First-principles data

[r2SCAN meta-GGA] Sc3Ba4O10 [No. 139] (remark: has imaginary modes; may be too low, without LO-TO splitting): maximum phonon frequency = 669 cm-1
[r2SCAN meta-GGA] ScLu15O24 [No. 5] (remark: signs depend on the cell's orientation): ionic contribution to the Pockels coefficient r43 = -0.19 pm/V, ionic contribution to the Pockels coefficient r32 = -0.18 pm/V, ionic contribution to the Pockels coefficient r22 = 0.07 pm/V, ionic contribution to the Pockels coefficient r61 = 0.06 pm/V, ionic contribution to the Pockels coefficient r41 = -0.07 pm/V, ionic contribution to the Pockels coefficient r63 = -0.04 pm/V
[r2SCAN meta-GGA] TiSr2O4 [No. 14]: atomic volume = 15.5 Å³ per atom [measured: TiSr2O4 (I4/mmm): volume = 13.58 Å³/atom (diffraction)]
[r²SCAN+rVV10] Ba4Se3S [Pmmm] (remark: without LO-TO splitting): top zone-centre optical mode = 188 cm-1
[r²SCAN+rVV10] CuS2F [C2221]: mean force-constant self-term for Cu = 137 N/m, mean force-constant self-term for S = 199 N/m, mean force-constant self-term for F = 86 N/m
[r2SCAN meta-GGA] SmIrIn2 [Cmcm]: ωp (E ∥ a) = 4.1 eV, plasma frequency along the b axis = 3.7 eV, ωp (E ∥ c) = 4.5 eV
[r2SCAN meta-GGA] BiBO3 [No. 13] (remark: has imaginary modes): maximum imaginary frequency in the phonon spectrum (given as negative) = -71 cm-1, maximum phonon frequency = 1397 cm-1, ωLO,max at Γ = 1397 cm-1
[r²SCAN+rVV10] CeSrK2Se4 [No. 10], absolute temperature 600 K: force from third-order IFCs as % of that from second-order IFCs at classical thermal displacements = 30, % of heat-carrying phonon scattering from 4ph processes = 20, tunnelling contribution as a percentage of thermal conductivity = 13
[HSE06 + SOC] La3YSc4O12 [Pm], electrons: thermopower at 900 K for a doping level of 1e+18 cm⁻³ = -726 μV K⁻¹, thermopower at 900 K for a doping level of 1e+19 cm⁻³ = -528 μV K⁻¹, thermopower at 900 K for a doping level of 1e+20 cm⁻³ = -332 μV K⁻¹, thermopower at 900 K for a doping level of 1e+21 cm⁻³ = -155 μV K⁻¹
[r²SCAN+U] NiMg6CaO8 [No. 123], absolute temperature 300 K: lattice thermal conductivity = 16 W m⁻¹ K⁻¹, lattice thermal conductivity without isotope scattering = 17 W m⁻¹ K⁻¹, lattice contribution to the thermal conductivity with 100 nm grains = 8.4 W m⁻¹ K⁻¹, phononic thermal diffusivity = 5.0 mm²/s, heat capacity at constant volume (Cv) = 3.22 MJ/(m³ K), anharmonic linewidth/frequency (heat-capacity-weighted, %) = 1.6
[r2SCAN meta-GGA] BaGeB2S6 [P1]: energy above hull (E_hull) = 0.0 meV atom⁻¹, cohesion energy = 4.53 eV/atom, ρ_calc = 3.54 g/cm³
[r²SCAN + SOC] Cu2HgGeTeSe3 [Cm] (remark: The undoped crystal's own electrons and holes change the coefficient by 10 μV/K or more up to 10¹⁹ per cm³ at 300 K, up to 10²⁰ at 600 K and up to 10²⁰ at 900 K, and the second set's often at heavier doping and lower temperature too. Those values, of which some even have their sign reversed, hang on the overlap, and on giving electrons and holes the same relaxation time. r2SCAN can close a real gap. HSE06 gives these bands a gap of 0.38 eV): intrinsic carrier concentration ni at T = 300 K = 7.2e+18 per cm³, intrinsic carrier concentration ni at T = 600 K = 2e+19 per cm³, intrinsic carrier concentration ni at T = 900 K = 4.3e+19 per cm³
[r2SCAN meta-GGA] Ta2O5 [No. 12], absolute temperature 300 K: median mean free path of heat-carrying phonons = 16 nm, κ-weighted median phonon speed = 4.0 km s⁻¹, median lifetime of heat-carrying phonons = 4.3 ps
[r²SCAN+U] CaNiC2O6 [No. 148]: square root of the per-axis mean-square displacement (MSD) of Ca at 0 K = 0.049 Å, square root of the per-axis mean-square displacement (MSD) of Ni at 0 K = 0.041 Å, square root of the per-axis mean-square displacement (MSD) of C at 0 K = 0.050 Å, square root of the per-axis mean-square displacement (MSD) of O at 0 K = 0.059 Å
[HSE06 + SOC] Y3Si6N11 [No. 100], mobile electrons: thermopower at 300 K for a doping level of 1e+18 cm⁻³ = -652 μV K⁻¹, thermopower at 300 K for a doping level of 1e+19 cm⁻³ = -454 μV K⁻¹, thermopower at 300 K for a doping level of 1e+20 cm⁻³ = -261 μV K⁻¹, thermopower at 300 K for a doping level of 1e+21 cm⁻³ = -91 μV K⁻¹
[r2SCAN meta-GGA] Y3O4Br [Cmcm], at 300 K: force from third-order IFCs as % of that from second-order IFCs at classical thermal displacements = 15, % of heat-carrying phonon scattering from 4ph processes = 9, tunnelling contribution as a percentage of thermal conductivity = 4
[r²SCAN+rVV10] orthorhombic SiSe2, absolute temperature 300 K: median speed of the phonons responsible for heat conduction along the easiest heat-flow direction = 3.8 km s⁻¹, median lifetime of heat-carrying phonons along the direction of highest thermal conductivity = 6.0 ps
[r2SCAN meta-GGA] K2CdC2O6 [No. 166]: square root of the per-axis mean-square displacement (MSD) of K at 0 K = 0.060 Å, square root of the per-axis mean-square displacement (MSD) of Cd at 0 K = 0.040 Å, square root of the per-axis mean-square displacement (MSD) of C at 0 K = 0.054 Å, square root of the per-axis mean-square displacement (MSD) of O at 0 K = 0.069 Å
[HSE06 + SOC] Ge2OF4 [No. 9], mobile electrons: thermopower at 300 K for a doping level of 1e+18 cm⁻³ = -589 μV K⁻¹, thermopower at 300 K for a doping level of 1e+19 cm⁻³ = -392 μV K⁻¹, thermopower at 300 K for a doping level of 1e+20 cm⁻³ = -200 μV K⁻¹, thermopower at 300 K for a doping level of 1e+21 cm⁻³ = -50 μV K⁻¹
[HSE06 hybrid DFT] CaMgZnF6 [P-31c]: clamped-ion dielectric permittivity ε(∞) = 2.04, refractive index = 1.43, refractive index anisotropy (Δn) = 0.016, reflectivity below the band gap = 0.031, optical polarizability = 7.00 Å³ per formula unit
[r2SCAN meta-GGA] TiCs2F6 [No. 164]: specific heat at constant volume at 298 K = 0.455 J g⁻¹ K⁻¹
[r2SCAN meta-GGA] Ca2ZrTiGe2O10 [P-1]: maximum phonon frequency = 900 cm-1, mean phonon frequency = 373 cm-1, Debye temperature θD from the average phonon frequency = 716 K, widest phononic band gap = 0 cm-1, vibrational energy at 0 K = 69.4 meV atom⁻¹, specific heat at constant volume at 298 K = 0.572 J g⁻¹ K⁻¹
[r²SCAN+rVV10 and HSE06] CsAgNpS3 [Cmcm]: clamped-ion dielectric permittivity ε(∞) = 5.40, lattice contribution to the permittivity ε_latt = 5.07, refractive index = 2.32, refractive index anisotropy (Δn) = 0.487, reflectivity below the band gap = 0.159, optical polarizability = 23.0 Å³ per formula unit
[HSE06 + SOC] 27R-SiC, holes: thermopower at 900 K for a doping level of 1e+18 cm⁻³ = 735 μV K⁻¹, thermopower at 900 K for a doping level of 1e+19 cm⁻³ = 537 μV K⁻¹, thermopower at 900 K for a doping level of 1e+20 cm⁻³ = 340 μV K⁻¹